When LiCl (Fm-3m) is measured, the highest zone-centre phonon is 201 cm⁻¹ (film, far-infrared transmission). wurtzite LiCl was studied in PBEsol (remark: without LO-TO splitting), where its highest phonon wavenumber at q = 0 (without LO–TO splitting) equals 373 cm⁻¹. TiNiSi (F-43m) was studied in r2SCAN (remark: without LO-TO splitting), where its highest phonon wavenumber at q = 0 (without LO–TO splitting) equals 342 cm⁻¹. Within MACE-MPA-0+D3(BJ) (machine-learned potential), KAuO₅ (Ibam) (remark: doubtful: it relaxed to a cell whose proportions differ from the given one's by over 8%; without LO-TO splitting) is found to have a highest phonon wavenumber at q = 0 (without LO–TO splitting) of 791 cm⁻¹. Ge₃Si₂C (Cm) was studied in GFN1-xTB (tight binding) (remark: without LO-TO splitting), where its highest phonon wavenumber at q = 0 (without LO–TO splitting) equals 676 cm⁻¹. Mg3Y2As4 (P-43m) was studied in MACE-MPA-0 (machine-learned potential) (remark: without LO-TO splitting), where its highest phonon wavenumber at q = 0 (without LO–TO splitting) equals 268 cm⁻¹. Within PET-OMat-S (machine-learned potential), β′-AuZn (pressure: 4 GPa) (remark: without LO-TO splitting) is found to have a highest phonon wavenumber at q = 0 (without LO–TO splitting) of 144 cm⁻¹. CaI2 (Pnnm) was studied in PBEsol (remark: without LO-TO splitting), where its highest phonon wavenumber at q = 0 (without LO–TO splitting) equals 194 cm⁻¹. Within rVV10, WTaTe4 (P-3m1) (remark: without LO-TO splitting) is found to have a highest phonon wavenumber at q = 0 (without LO–TO splitting) of 222 cm⁻¹. A sheet of MoS2 (-2% uniaxial strain along a shortest lattice vector) was studied in REBO (force field) (remark: without LO-TO splitting), where its highest phonon wavenumber at q = 0 (without LO–TO splitting) equals 504 cm⁻¹. SnS (P4/nmm) was studied in LDA (remark: without LO-TO splitting), where its highest phonon wavenumber at q = 0 (without LO–TO splitting) equals 211 cm⁻¹. InGaAs₂ (P3m1) was studied in PBEsol+D3 (remark: without LO-TO splitting), where its highest phonon wavenumber at q = 0 (without LO–TO splitting) equals 253 cm⁻¹. Within LDA, Ni2PdSn (Fm-3m) (remark: without LO-TO splitting) is found to have a highest phonon wavenumber at q = 0 (without LO–TO splitting) of 229 cm⁻¹.